Computed values

LiNiF3 (R3c); r2SCAN+U; formation energy from the elements -2.65 eV/atom
mercuric fluoride (P4/nmm); vdW-DF-cx; mean atomic volume 13.6 Å3/atom [lab value: HgF2 (Fm-3m): volume 14.17 Å³/atom (diffraction)]
TlCu2TiF9 (Cmm2); DFT-r2SCAN; highest magnetic moment on any atom 0.72 Bohr magnetons; magnetic polarization J 0.00 T; energetic preference for ferromagnetism over the lowest-lying alternative ordering -86 meV per magnetic atom
Bi5Mn3Fe3O18 (P1); r2SCAN+U; magnetic moment per atom 0.00 μB/atom